First-principles data

IrInSn2 (space group Cmcm, No. 63) | r2SCAN | mean Bader charge (Ir): -1.31 e | mean Bader charge (In): 0.59 e | mean Bader charge (Sn): 0.36 e
NaGe3SbTe5 (space group R3m, No. 160) | r2SCAN+rVV10 | volume: 28 Å³ per atom
Rb2KErCl6 (space group P21/c, No. 14) | HSE06 (remark: 4f levels left out) | computed least direct gap: 6.98 eV
Ba12FeSi3S20 (space group Pm, No. 6) | r2SCAN+rVV10 | field gradient Vzz (Fe): 4.33 ×10²¹ V/m² | field gradient's asymmetry (Fe): 0.84
La2Pd3Zn2 (space group C2/m) | r2SCAN | reflectance (450 nm): 44 % | reflectance (550 nm): 48 % | reflectance (633 nm): 50 % | reflectance (650 nm): 51 %
CsAcZnSe3 (space group Cmcm, No. 63) | r2SCAN+rVV10 | nearest neighbours (Zn–Se): 2.43 Å | nearest neighbours (Ac–Se): 3.07 Å | nearest neighbours (Cs–Se): 3.65 Å
AgNiO(AsO4) (space group P-1, No. 2) | r2SCAN+U | hole mass (at 21° from [111]): 3.2 m_e | hole mass (at 9° from [1−10]): 3.5 m_e | hole mass (at 12° from [10−1]): 7.7 m_e
NdNi2As2 (space group P4/nmm, No. 129) | r2SCAN | reflectance (450 nm): 48 % | reflectance (550 nm): 50 % | reflectance (633 nm): 48 % | reflectance (650 nm): 48 %
C10H18FNO3 (space group P21) | HSE06 | computed band gap: 6.5 eV
Mo2TeSe3 (space group P-6m2) | HSE06 | computed band gap: 0.9 eV; vs lab value: Mo2TeSe3 (alloy, P63/mmc): optical gap 1.42 eV (1 layer, photoluminescence peak)
YAgZnF6 (space group P-31c) | r2SCAN | electrons per atom (filled shells, F 2p): 5.7 | band centre from the valence band top (filled shells, F 2p): -3.99 eV
C5H6N4 (space group P-1) | r2SCAN+rVV10 | elastic constant (C44): 7.2 GPa | elastic constant (C55): 12.8 GPa | elastic constant (C66): 9.2 GPa | elastic constant (C14): 1.7 GPa | elastic constant (C15): -3.5 GPa | elastic constant (C16): -6.9 GPa
LaPtPO (space group P4/nmm) | r2SCAN | states at the Fermi level: 0.32 per eV per atom
Ba2Au3Sn5 (space group C2/c, No. 15) | r2SCAN | field gradient Vzz (Ba): 3.29 ×10²¹ V/m² | field gradient's asymmetry (Ba): 0.36 | quadrupole coupling size (Ba): 18.8 MHz | highest NQR line (Ba): 9.60 MHz
C10H14B2Cl4MnN2O4 (space group P-1, No. 2) | r2SCAN+rVV10 | bulk modulus: 23 GPa
BiFeO3 (space group C2/m) | HSE06 | sizes of the largest moments within atomic spheres (Fe): 4.00 μB; vs lab value: BiFeO3 (perovskite, R3c): ordered moment 3.7 μB (for Fe, neutron diffraction)
RbBiMgTe3 (space group P21/m, No. 11) | r2SCAN shifted to the HSE06 gap with spin–orbit coupling | refractive index at 589 nm (along b): 2.78 | refractive index at 589 nm (at 18° from a): 3.22 | refractive index at 589 nm (at 35° from c): 3.55
RbGeBr2Cl (space group P4/mmm, No. 123) | r2SCAN+rVV10 shifted to the HSE06 gap | computed onset above band gap: 0.04 eV | onset of direct absorption at 10 per μm: 1.91 eV | direct absorption at 589 nm: 13 per μm | efficiency of an ideal solar cell 0.5 μm thick by direct absorption: 23.4 %
Sm-type gadolinium metal | r2SCAN | bulk modulus: 38 GPa; vs lab value: Gd (hcp, P63/mmc): bulk modulus 38.32 GPa (293 K)
LaMg5Rh2 (space group Immm, No. 71) | r2SCAN | wavelength (dip in reflectance): 420 nm | reflectance (dip in reflectance): 52 %
Y2Rh12Si7 (space group P-3) | r2SCAN | interband ε2 (0.5 eV): 53 | interband ε2 (0.75 eV): 50 | interband ε2 (1 eV): 49 | interband ε2 (1.25 eV): 38 | interband ε2 (1.5 eV): 33 | interband ε2 (2 eV): 23
Y4MgAg2Au (space group R-3m, No. 166) | r2SCAN | plasma frequency: 3.64 eV | rms Fermi velocity: 4.22 ×10⁵ m/s | resistivity times mean free path: 16.4 ×10⁻¹⁶ Ω m² | lowest plasma frequency: 3.33 eV | highest plasma frequency: 3.78 eV | resistivity times mean free path along best axis: 15.4 ×10⁻¹⁶ Ω m²
Fe2IrPd (space group P4/mmm, No. 123) | r2SCAN | elastic constant (C11): 351 GPa | elastic constant (C12): 76.6 GPa | elastic constant (C13): 182 GPa | elastic constant (C33): 276 GPa | elastic constant (C44): 129 GPa | elastic constant (C66): 70.9 GPa
Ca2AtBr3 (space group R-3m, No. 166) | r2SCAN+rVV10 | electron effective mass: 0.66 electron masses